MACE-MPA-0 (machine-learned potential) predicts that Hf2CTe in R3m has an elastic constant C44 of 89.42 GPa, a highest zone-centre vibration of the computed cell of 396.2 cm⁻¹, a Poisson's ratio (Hill average) of 0.269, a longitudinal speed of sound in a polycrystal of 4.740 km/s, a transverse speed of sound in a polycrystal of 2.663 km/s and an elastic Debye temperature of 341.1 K.
SevenNet-0+D3(BJ) (machine-learned potential) predicts that GaAgSe2 in P-4m2 has an elastic constant C44 of 9.60 GPa, a Poisson's ratio (Hill average) of 0.410, a longitudinal speed of sound in a polycrystal of 3.420 km/s, a transverse speed of sound in a polycrystal of 1.334 km/s and an elastic Debye temperature of 154.9 K. Measurements on GaAgSe2 (chalcopyrite, I-42d) find a Debye temperature of 156 K.
r²SCAN predicts that NiO in P42/mmc has an elastic constant C44 of 45.43 GPa, a Poisson's ratio (Hill average) of 0.366, a longitudinal speed of sound in a polycrystal of 6.815 km/s, a transverse speed of sound in a polycrystal of 3.130 km/s and an elastic Debye temperature of 493.2 K. In experiments on NiO (Fm-3m), the longitudinal speed of sound is 6.58 km/s (298 K), the transverse speed of sound is 3.68 km/s (293 K) and the Debye temperature is 595 K (single crystal, calorimetric, low-temperature specific heat). In experiments on NiO (R-3m), the Poisson's ratio is 0.28 (single crystal, 298 K, Voigt-Reuss-Hill average of measured pseudocubic elastic constants).
PET-OMat-S (machine-learned potential) predicts that Au2NiSr in R3m has an elastic constant C44 of 14.31 GPa, a highest zone-centre vibration of the computed cell of 186.5 cm⁻¹, a Poisson's ratio (Hill average) of 0.340, a longitudinal speed of sound in a polycrystal of 2.919 km/s, a transverse speed of sound in a polycrystal of 1.439 km/s and an elastic Debye temperature of 169.4 K.
PET-OMAD-S (machine-learned potential) predicts that Cs2Pb2AsP in R3m (1 + 1 superlattice) has an elastic constant C44 of 14.28 GPa, a Poisson's ratio (Hill average) of 0.256, a longitudinal speed of sound in a polycrystal of 2.470 km/s, a transverse speed of sound in a polycrystal of 1.414 km/s and an elastic Debye temperature of 142.5 K.
MACE-MPA-0 (machine-learned potential) gives InPt2Mg in P4/mmm an elastic constant C44 of 65.25 GPa, a highest zone-centre vibration of the computed cell of 247.8 cm⁻¹, a Poisson's ratio (Hill average) of 0.340, a longitudinal speed of sound in a polycrystal of 3.887 km/s, a transverse speed of sound in a polycrystal of 1.915 km/s and an elastic Debye temperature of 249.5 K.
MACE-MPA-0+D3(BJ) (machine-learned potential) gives BaSrLa2N2O2 in R3m (1 + 1 superlattice) an elastic constant C44 of 48.79 GPa, a Poisson's ratio (Hill average) of 0.266, a longitudinal speed of sound in a polycrystal of 5.177 km/s, a transverse speed of sound in a polycrystal of 2.925 km/s and an elastic Debye temperature of 365.2 K.
MACE-MPA-0 (machine-learned potential) predicts that AlNaTe2 in P-3m1 has an elastic constant C44 of 14.65 GPa, a highest zone-centre vibration of the computed cell of 249.0 cm⁻¹, a Poisson's ratio (Hill average) of 0.266, a longitudinal speed of sound in a polycrystal of 3.467 km/s, a transverse speed of sound in a polycrystal of 1.959 km/s and an elastic Debye temperature of 215.6 K.
WC predicts that Hg3ZnSe2Te2 in P3m1 has an elastic constant C44 of 12.41 GPa, a highest zone-centre vibration of the computed cell of 210.8 cm⁻¹, a Poisson's ratio (Hill average) of 0.361, a longitudinal speed of sound in a polycrystal of 3.008 km/s, a transverse speed of sound in a polycrystal of 1.402 km/s and an elastic Debye temperature of 151.2 K.
GGA-PBEsol predicts that GeSe2 in I-42d has an elastic constant C44 of 21.71 GPa, a Poisson's ratio (Hill average) of 0.247, a longitudinal speed of sound in a polycrystal of 2.652 km/s, a transverse speed of sound in a polycrystal of 1.537 km/s and an elastic Debye temperature of 170.0 K.
PET-OMAD-S (machine-learned potential) gives Sc2HfZrN4 in P4/mmm (1 + 1 superlattice) an elastic constant C44 of 151.8 GPa, a Poisson's ratio (Hill average) of 0.197, a longitudinal speed of sound in a polycrystal of 7.720 km/s, a transverse speed of sound in a polycrystal of 4.743 km/s and an elastic Debye temperature of 694.3 K.
PET-OMat-S (machine-learned potential) predicts that La4Zn2Al in R-3m has an elastic constant C44 of 9.25 GPa, a highest zone-centre vibration of the computed cell of 206.0 cm⁻¹, a Poisson's ratio (Hill average) of 0.353, a longitudinal speed of sound in a polycrystal of 3.005 km/s, a transverse speed of sound in a polycrystal of 1.431 km/s and an elastic Debye temperature of 155.8 K.
GGA-PBEsol predicts that MnCuNaTeSe in P3m1 (1/1 superlattice) has an elastic constant C44 of 15.38 GPa, a highest zone-centre vibration of the computed cell of 225.1 cm⁻¹, a largest spin moment on one atom of 4.108 μB, a Poisson's ratio (Hill average) of 0.306, a longitudinal speed of sound in a polycrystal of 3.415 km/s and a transverse speed of sound in a polycrystal of 1.805 km/s.
MACE-MPA-0 (machine-learned potential) predicts that Ni4Fe in I4/m has an elastic constant C44 of 136.4 GPa, a Poisson's ratio (Hill average) of 0.299, a longitudinal speed of sound in a polycrystal of 6.141 km/s, a transverse speed of sound in a polycrystal of 3.291 km/s and an elastic Debye temperature of 490.2 K.
PET-OMat-S (machine-learned potential) gives Al2Co3Ni in P4/mmm an elastic constant C44 of 142.2 GPa, a highest zone-centre vibration of the computed cell of 370.9 cm⁻¹, a Poisson's ratio (Hill average) of 0.293, a longitudinal speed of sound in a polycrystal of 6.380 km/s, a transverse speed of sound in a polycrystal of 3.452 km/s and an elastic Debye temperature of 509.4 K.
SevenNet-0 (machine-learned potential) gives ordered ZrVGe0.5Si0.5 in P4mm an elastic constant C44 of 52.27 GPa, a highest zone-centre vibration of the computed cell of 344.3 cm⁻¹ and a Poisson's ratio (Hill average) of 0.388.
SevenNet-l3i5 (machine-learned potential) gives HgZn3MnZr in R3m an elastic constant C44 of 31.14 GPa, a highest zone-centre vibration of the computed cell of 280.6 cm⁻¹, a Poisson's ratio (Hill average) of 0.340, a longitudinal speed of sound in a polycrystal of 3.863 km/s, a transverse speed of sound in a polycrystal of 1.901 km/s and an elastic Debye temperature of 245.6 K.
MACE-MPA-0 (machine-learned potential) gives GaAlNp in P6/mmm (1/1 superlattice) an elastic constant C44 of 71.60 GPa, a Poisson's ratio (Hill average) of 0.263, a longitudinal speed of sound in a polycrystal of 3.541 km/s, a transverse speed of sound in a polycrystal of 2.008 km/s and an elastic Debye temperature of 249.6 K.
PET-OMat-S (machine-learned potential) gives Ti4Fe3Ir in P4/mmm an elastic constant C44 of 75.10 GPa, a Poisson's ratio (Hill average) of 0.325, a longitudinal speed of sound in a polycrystal of 5.773 km/s, a transverse speed of sound in a polycrystal of 2.939 km/s and an elastic Debye temperature of 412.0 K.
PET-OMat-S (machine-learned potential) gives WRh2Ni in I4/mmm an elastic constant C44 of 156.2 GPa, a highest zone-centre vibration of the computed cell of 228.4 cm⁻¹, a Poisson's ratio (Hill average) of 0.300, a longitudinal speed of sound in a polycrystal of 5.659 km/s, a transverse speed of sound in a polycrystal of 3.025 km/s and an elastic Debye temperature of 420.7 K.
MACE-MPA-0+D3(BJ) (machine-learned potential) gives ordered GeIn0.5Ga0.5BiSe in P3m1 (1/1 superlattice) an elastic constant C44 of 13.69 GPa and a Poisson's ratio (Hill average) of 0.358.
PET-OMat-S (machine-learned potential) gives GaMgYLa in P4mm an elastic constant C44 of 37.07 GPa, a highest zone-centre vibration of the computed cell of 197.6 cm⁻¹, a Poisson's ratio (Hill average) of 0.288, a longitudinal speed of sound in a polycrystal of 3.763 km/s, a transverse speed of sound in a polycrystal of 2.052 km/s and an elastic Debye temperature of 227.0 K.
MACE-MPA-0 (machine-learned potential) gives Zn2Rh3Cr in P4/mmm an elastic constant C44 of 101.3 GPa, a Poisson's ratio (Hill average) of 0.344, a longitudinal speed of sound in a polycrystal of 4.998 km/s, a transverse speed of sound in a polycrystal of 2.440 km/s and an elastic Debye temperature of 340.4 K.
PET-OMat-S (machine-learned potential) gives AlCuNiHf in P-3m1 an elastic constant C44 of 63.37 GPa, a highest zone-centre vibration of the computed cell of 334.6 cm⁻¹, a Poisson's ratio (Hill average) of 0.294, a longitudinal speed of sound in a polycrystal of 4.973 km/s, a transverse speed of sound in a polycrystal of 2.688 km/s and an elastic Debye temperature of 363.8 K.
PET-OMAD-S (machine-learned potential) gives CuHf in P4/nmm an elastic constant C44 of 70.71 GPa, a highest zone-centre vibration of the computed cell of 171.7 cm⁻¹, a Poisson's ratio (Hill average) of 0.311, a longitudinal speed of sound in a polycrystal of 3.994 km/s, a transverse speed of sound in a polycrystal of 2.092 km/s and an elastic Debye temperature of 274.3 K.
PET-OMAD-S (machine-learned potential) predicts that GaInZrTa in P4mm has an elastic constant C44 of 90.43 GPa, a highest zone-centre vibration of the computed cell of 233.2 cm⁻¹, a Poisson's ratio (Hill average) of 0.368, a longitudinal speed of sound in a polycrystal of 4.115 km/s, a transverse speed of sound in a polycrystal of 1.882 km/s and an elastic Debye temperature of 239.0 K.
PET-OMat-S (machine-learned potential) predicts that NiCoPdMoGe2 in P4mm (1/1 superlattice) has an elastic constant C44 of 52.57 GPa, a Poisson's ratio (Hill average) of 0.355, a longitudinal speed of sound in a polycrystal of 5.193 km/s, a transverse speed of sound in a polycrystal of 2.461 km/s and an elastic Debye temperature of 343.1 K.
r²SCAN predicts that Co2NbMg in Fm-3m has an elastic constant C44 of 99.57 GPa, a largest spin moment on one atom of 0.905 μB, a Poisson's ratio (Hill average) of 0.265, a longitudinal speed of sound in a polycrystal of 6.188 km/s, a transverse speed of sound in a polycrystal of 3.498 km/s and an elastic Debye temperature of 484.5 K.
PET-OMat-S (machine-learned potential) predicts that Fe2MnGe in P4/mmm has an elastic constant C44 of 103.8 GPa, a Poisson's ratio (Hill average) of 0.323, a longitudinal speed of sound in a polycrystal of 5.629 km/s, a transverse speed of sound in a polycrystal of 2.880 km/s and an elastic Debye temperature of 417.0 K.
PET-OMat-S (machine-learned potential) gives IrTa in P4/mmm an elastic constant C44 of 117.7 GPa, a highest zone-centre vibration of the computed cell of 166.2 cm⁻¹, a Poisson's ratio (Hill average) of 0.330, a longitudinal speed of sound in a polycrystal of 4.529 km/s, a transverse speed of sound in a polycrystal of 2.280 km/s and an elastic Debye temperature of 301.2 K.
PET-MAD-S 1.6 (machine-learned potential) predicts that RhAuCd2In2 in P4/mmm (2 + 2 superlattice) has an elastic constant C44 of 11.80 GPa, a Poisson's ratio (Hill average) of 0.424, a longitudinal speed of sound in a polycrystal of 3.147 km/s, a transverse speed of sound in a polycrystal of 1.145 km/s and an elastic Debye temperature of 137.2 K.
PET-OMat-S (machine-learned potential) gives ZrNbC in P-3m1 (2 + 2 superlattice) an elastic constant C44 of 31.44 GPa, a Poisson's ratio (Hill average) of 0.348, a longitudinal speed of sound in a polycrystal of 5.873 km/s, a transverse speed of sound in a polycrystal of 2.836 km/s and an elastic Debye temperature of 379.5 K.